Calculated properties

r2SCAN+SOC run on lanthanum copper germanide (LaCuGe) [No. 187] finished: volume = 22.0 Å³/atom
hybrid DFT (HSE06) run on palladium nickel germanide (PdNiGe) [No. 129], -0.5% [001] uniaxial strain finished: volume = 13.4 Å³/atom
PET-MAD-S 1.6 (machine-learned potential) run on NbAl5 [P6322] finished: volume = 16.0 Å³/atom
hybrid DFT (HSE06) run on Ga5N3P2 [R3m] finished: volume = 14.7 Å³/atom
B3LYP run on potassium cobalt oxide (KCoO2) [No. 129] (remark: not the ground state) finished: volume = 14.9 Å³/atom [expt.: volume = 14.36 Å³/atom (diffraction)]
DFT (PBEsol) run on tungsten nitride (WN2) [No. 227], biaxially strained by +2.4% in the (001) plane finished: volume = 26.1 Å³/atom [expt.: unstrained WN2 (R-3m): volume = 13.18 Å³/atom (diffraction)]
DFT (PBEsol) run on CdHgSeTe [Pm], +1.6% uniaxial strain along [001] finished: volume = 31.5 Å³/atom
DFT (r2SCAN) run on Cs2F4O2Os [No. 12], -2.4% [001] uniaxial strain finished: volume = 18.6 Å³/atom
MACE-MPA-0 (machine-learned potential) run on intermetallic Au4GaAl3 [No. 123] finished: volume = 17.0 Å³/atom
AM05 run on ILaLiN [No. 160] finished: volume = 23.9 Å³/atom
DFT (r2SCAN) run on hafnium carbide (Hf2C) [No. 162] finished: volume = 16.2 Å³/atom
PET-OMat-S (machine-learned potential) run on Ru2Ge3 [P-4c2], -1.5% biaxial strain in the (001) plane finished: volume = 15.3 Å³/atom [expt.: unstrained Ru2Ge3 (P-4c2): volume = 14.76 Å³/atom (diffraction)]